formula; symmetry; case; experiment; functional; result
CoNiSi₄; #227; -; -; DFT (r2SCAN); magnetic moment per atom 0.00 μB per atom
In₁₆As₁₅N; #217; -; -; r2SCAN+rVV10; "theoretical density 5.69 g/cc; energy above the convex hull of competing phases 28 meV/atom; cohesion energy 3.23 eV atom⁻¹"
Ba3CdTa2O9; P-3m1; -; -; hybrid DFT (HSE06); heat of formation -2.87 eV atom⁻¹
β-CaSiO₃; #2; -; -; hybrid DFT (HSE06); magnetic moment per atom 0.00 μB per atom
Sr₂CuAl₇; #99; -; -; DFT (r2SCAN); "RMS Fermi velocity vF,rms 6.91 10⁵ m/s; plasma energy along the a direction 4.77 eV; plasma energy along the b direction 4.77 eV; plasma frequency ωp along c 1.91 eV"
MgHf₃N; #63; (041) facet; -; DFT (r2SCAN); vacuum work function 3.90 eV
Zr₃FeSi₃; #12; -; -; r2SCAN, with faces that a learned potential relaxed and DFT didn't; E_f (5 nm NP, from slabs relaxed by MLIP, not DFT) -0.555 eV atom⁻¹
YMg2Pt; Cmcm; -; -; r2SCAN+rVV10; atomic volume 21.5 A^3/atom
Zr5Ge2Sb2; Cmce; -; -; r2SCAN+rVV10; "theoretical density 7.36 g/cc; cohesion energy 5.77 eV atom⁻¹; total DOS at the Fermi energy 0.382 per eV per atom"
ScNbGe; #139; -; -; DFT (r2SCAN); "maximum on-site magnetic moment 0.18 μB; magnetic polarization J 0.00 T; abs(P(EF)) 0.00 %; FM stabilisation energy against the most favourable competing order -4 meV per magnetic atom"
ZnBeSi₂N₄; #4; -; -; hybrid DFT (HSE06); magnetic moment per atom 0.00 μB per atom
Tl2SnSb; P4mm; -; -; DFT (r2SCAN); heat of formation 0.03 eV atom⁻¹
YSb₃Te₆; #166; -; -; r2SCAN+rVV10; atomic volume 33.6 A^3/atom
Si₂Se; #63; magnesium interstitial (Mgᵢ); -; the study of a defect (r2SCAN+rVV10, against HSE06's band edges); "defect formation enthalpy at mid-gap EF under the growth conditions most favourable to the defect 2.43 eV; midgap interstitial formation energy E_form relative to the elemental phase 0.15 eV"
BiNbO4; Pnna; -; optical gap 3.08 eV (at an unstated temperature, by diffuse reflectance, on a polycrystal); hybrid DFT (HSE06); computed E_gap 4.43 eV
Ca₇V₃N₉; #2; -; -; DFT (r2SCAN); atomic volume 14.4 A^3/atom
BaAg₃In₃; #59; -; -; DFT (r2SCAN); heat of formation -0.31 eV atom⁻¹
MgHfO₃; #161; -; -; r2SCAN+rVV10; compression modulus 174 GPa
paranatrolite (Na₂Al₂Si₃O₁₀·3H₂O); -; -; -; G0W0 from r2SCAN; "computed direct QP gap (G₀W₀+SOC) 8.38 eV; computed difference between the direct and fundamental band gaps (G0W0+SOC) 0.00 eV"
Na₂Cd(SO₄)₂; #15; -; -; hybrid DFT (HSE06); computed minimum direct band gap 6.36 eV
β-SnSe; -; (010) facet; SnSe (orthorhombic (GeS-type, Pnma)): ionisation energy 4.92 eV ((100) face, XPS secondary cut-off); r2SCAN+rVV10; ionization energy 4.42 eV
Al₇W₈MoO₃₂; #8; -; -; r2SCAN+U; "maximum on-site magnetic moment 1.62 μB; magnetic polarization J 0.00 T"
Ga₈Al₇BiAs₈P₈; #1; -; -; r2SCANh; atomic volume 22.1 A^3/atom
Bi₁₂GaO₂₀; #197; -; -; r2SCAN+rVV10; magnetic moment per atom 0.00 μB per atom
La2FeN3; Immm; -; -; r2SCAN+rVV10; "maximum on-site magnetic moment 2.32 μB; magnetic polarization J 0.00 T; FM stabilisation energy against the most favourable competing order -153 meV per magnetic atom"
AuSbTe; #12; -; -; r2SCAN+rVV10; computed E_gap 0.00 eV
TaMnIr₂; #225; -; -; DFT (r2SCAN); "RMS Fermi velocity vF,rms 5.88 10⁵ m/s; plasma energy along the a direction 4.74 eV; plasma energy along the b direction 4.74 eV; plasma frequency ωp along c 4.74 eV"
Zr₄PS₅; #22; -; -; DFT (r2SCAN); "theoretical density 4.44 g/cc; energy above the convex hull of competing phases 53 meV/atom; cohesion energy 5.82 eV atom⁻¹; total DOS at the Fermi energy 0.48 per eV per atom"
Cs₂PbO₂; #2; -; -; hybrid DFT (HSE06); "computed minimum direct band gap 2.69 eV; computed Eg (with SOC) 2.68 eV; theoretical density 5.67 g/cc; energy above the convex hull of competing phases -18 meV/atom"
half-Heusler ZrIrSb; -; (110) facet; -; DFT (r2SCAN); surface energy per unit area 1.76 J m⁻²
LiSn₄Se₅; #87; (100) facet; -; DFT (r2SCAN); "energy of hydrogen adsorption with the regularized-restored SCAN (r²SCAN) functional 0.303 eV; adsorption energy of CO calculated with the r²SCAN functional -0.33 eV; difference in adsorption energy (H minus CO) at the r2SCAN level 0.64 eV"
Mg₂SnGeP₄; #82; aluminum-for-tin substitution (Al_{Sn}); -; the study of a defect (r2SCAN, against HSE06's band edges); "defect formation enthalpy at mid-gap EF under the growth conditions most favourable to the defect 0.41 eV; defect formation energy at mid-gap on the lowest-energy site under the most favorable growth conditions 0.41 eV"